First-principles data

Crystal & Space group & Functional & Result & measured \\
\hline
orthorhombic CsGdHgSe₃ & Cmcm & B3LYP & mean atomic volume 35 Å³ per atom & volume = 30.58 Å³/atom (153 K, diffraction) \\
VMoO5 & P4/n & optB86b-vdW & lattice parameter a 6.587 Å; unit-cell parameter c 4.307 Å & a = 6.608 Å \\